Simulation summary

r2SCAN+rVV10 gives PdBrF [P21] a ρ of 5.75 g/cc, an energy above the lowest-energy combination of other phases of 42 meV per atom and an atomisation energy per atom of 3.14 eV/atom.
r2SCAN+rVV10 gives hexagonal AgBiTe₂ [P6₃mc] (non-spin-polarized) an E_f of -0.17 eV/atom.
DFT-PBE gives tetragonal NiRh [I4₁/amd] a largest atomic magnetic moment of 0.88 Bohr magnetons and a magnetization of 0.73 T.
r2SCAN+U+rVV10 predicts that orthorhombic TiV₂Cl₆ [Pnn2] has an E_f of -1.64 eV/atom.
DFT (r2SCAN) gives hexagonal NaNbSe₂ [P6̄m2] a volume per atom of 20.6 Å3/atom. In the lab, NaNbSe2 (P63/mmc) shows a volume of 20.10 Å³/atom (diffraction).
r2SCAN+U predicts that hexagonal KFeO₂ [P6₃22] has a calculated VBM–CBM gap of 3.07 eV.
DFT (r2SCAN) predicts that monoclinic LaYO₃ [Cm] has an E_f of -3.74 eV/atom.
DFT (r2SCAN) predicts that alpha-BaTi(PO₄)₂ has a net magnetic moment μ of 0.00 μB per atom.
hybrid DFT (HSE06) gives trigonal CsLaHf₂S₆ [P3̄1m] a calculated minimum direct energy gap of 3.18 eV.
r2SCAN+D4 gives tetragonal AgLaOS [P4/nmm] a ρ of 6.59 g/cc and an energy above the lowest-energy combination of other phases of -22 meV per atom. Experimentally, it has a density of 6.3 g/cm³ (directly measured, not from X-ray cell, measured density).
PBE force theorem, Monte Carlo gives VMnP [Pnma] (transition: Néel) an antiferromagnetic ordering temperature T_N (force theorem) of 457 K.
DFT-PBE gives orthorhombic CdMnO₃ [Pnma] a ρ of 6.81 g/cc, an energy above the lowest-energy combination of other phases of 101 meV per atom and an atomisation energy per atom of 4.18 eV/atom.
hybrid DFT (HSE06) predicts that tetragonal K₃In₂Br₅ [I4/mmm] has a calculated VBM–CBM gap of 2.27 eV.
DFT (r2SCAN) gives monoclinic CaAlOsO₅ [C2/c] a transport spin polarization for the optimal current direction of 0.0 %, a max. AM spin splitting of 0.00 eV, an average AM spin splitting of 0.000 eV and a stabilization energy of the best altermagnetic state over the best non-altermagnetic state of -16.2 meV per magnetic atom.
DFT (r2SCAN) predicts that Ba3Ca3InBi2 [P-62m] has a net magnetic moment μ of 0.11 μB per atom.
r2SCAN+D4 predicts that orthorhombic SF₄ [Fdd2] has a ρ of 2.36 g/cc and an energy above the lowest-energy combination of other phases of 62 meV per atom.